Computed values

Ca2NI (space group R-3m, no. 166), neutral vacancy on the Ca sublattice, periodic cell with 28 atoms by DFT-PBEsol (remark: doubtful) -> largest spin moment on one atom 0.182 μB
lead, slab model of the (001) surface, ~7 Å thick by revPBE -> density of states within about 0.2 eV of the Fermi level 0.811 states/eV per atom
CdMnS2 (space group R3m, no. 160) by DFT-HSE06 (remark: not the ground state) -> net magnetic moment 1.25 μB per atom
ordered Mg0.25Cd0.25Zn0.5O (space group P3m1, no. 156), (11-20) surface plane, 6.7 Å thick film by MACE-MPA-0 (machine-learned potential) -> surface energy 0.85 J/m²
Sr2MgB2O6 (space group C2/m, no. 12) by DFT-PBE -> lattice constant a 9.125 Å, lattice constant b 5.191 Å, lattice constant c 6.197 Å, density 4.094 g/cm³, mean distance to the nearest neighbour 1.674 Å, mean distance from Mg to its 6 nearest neighbours 2.116 Å [observed: a = 9.046, b = 5.158, c = 6.103 Å (single crystal, 113 K, single-crystal X-ray diffraction, on the paper's own axes)]
PtSeTe (space group P3m1, no. 156), S at the Se position, 1 of 9 replaced by rev-vdW-DF2 -> density of states within about 0.4 eV of the Fermi level 0.299 states/eV per atom
TaN (space group P-62m), (10-10) surface, 12.0 Å film by MACE-MPA-0 (machine-learned potential) -> surface energy 1.73 J/m²
HfSnSe3Te (space group P3m1, no. 156) by PBE+D3(BJ) -> bulk modulus 34 GPa
CaMgH4 (space group P2_1/m, no. 11), (100) surface plane, 11.5 Å thick film by DFT-PBE -> distance between the film's outermost nuclei 12.75 Å, shortest distance between two atoms 1.789 Å
TaPt3S2Se6 (space group Pm, no. 6), neutral vacancy on the S sublattice (next to 3 Pt), 36-atom simulation cell, with respect to the elemental phases by PET-MAD-S 1.6 (machine-learned potential) (remark: doubtful: it includes the strain energy of another functional's geometry) -> formation energy 1.98 eV
CrFeTe2 (space group P-3m1, no. 164) by DFT-PBE (remark: doubtful: it includes the strain energy of another functional's geometry) -> formation energy 0.17 eV per atom
orthorhombic platinum silicide, (001) surface plane, 11.8 Å thick film by SevenNet-0 (machine-learned potential) -> surface energy 0.85 J/m²
MgSn3O4 (space group I4mm) by SevenNet-0+D3(BJ) (machine-learned potential) -> lowest optical phonon at the zone centre (negative if imaginary) 63.10 cm⁻¹
ordered Sn0.5Ge0.5BrI (space group P2/m, no. 10), Bi at the Sn position, 1 of 4 replaced by vdW-DF-C09 (remark: doubtful: it includes the strain energy of another functional's geometry) -> substitution energy 1.43 eV
NbSeSBr2 (space group C2/m, no. 12) by MACE-MPA-0+D3(BJ) (machine-learned potential) (remark: without LO-TO splitting) -> highest zone-center phonon frequency 440 cm⁻¹
InAl3C3 (space group P-6m2), Sn substituting for In, 1 in 4 by rSCAN -> density of states within about 0.4 eV of the Fermi level 0.242 states/eV per atom
PtNiCu2 (space group Pmm2, no. 25) by DFT-PBEsol -> lattice constant a 2.624 Å, lattice constant b 3.584 Å, lattice constant c 5.163 Å, density 13.03 g/cm³, mean distance to the nearest neighbour 2.514 Å, shortest distance between two atoms 2.481 Å
SrMg2CO, slab model of the (11-20) surface, ~8 Å thick, indexed on the ordered crystal's axes, outermost Sr replaced by Ca by DFT-HSE06 (remark: doubtful: the step to a band edge, which was taken from another method's bands, may not hold here) -> calculated smallest direct gap 0.174 eV
PbCaO2 (space group Pmma, no. 51), (100) surface plane, 4.9 Å thick film by SevenNet-l3i5 (machine-learned potential) -> surface energy 0.23 J/m²
ordered CoGe0.25Si0.75 (space group R3, no. 146), Ni at the Co position (next to 6 Co, 1 Ge and 6 Si), 1 of 16 replaced by DFT-PBEsol -> lattice constant a 6.258 Å, lattice constant c 7.726 Å, mean distance from the doped site to its 13 nearest neighbours 2.546 Å, change in volume per atom 0.247 %
PbCdTeSO6 (space group Pm, no. 6) by DFT-PBEsol -> volume 15.0 Å³ per atom
TiNbB2 (space group Amm2, no. 38), Mg at the Ti position, 1 of 7 replaced by DFT-r2SCAN -> lattice constant a 3.099 Å, lattice constant b 3.302 Å, lattice constant c 8.649 Å, mean distance from the doped site to its 7 nearest neighbours 2.471 Å, change in volume per atom 0.604 %
wurtzite gallium phosphide, (11-20) surface plane, 3.8 Å thick film by HSE06@PBE -> electron affinity 3.54 eV [observed: GaP (cubic, F-43m): electron affinity = 4 eV]
In2AlP2As (space group P3m1, no. 156), (11-20) surface plane, 6.2 Å thick film by r²SCAN+D3(BJ) -> electron affinity 4.62 eV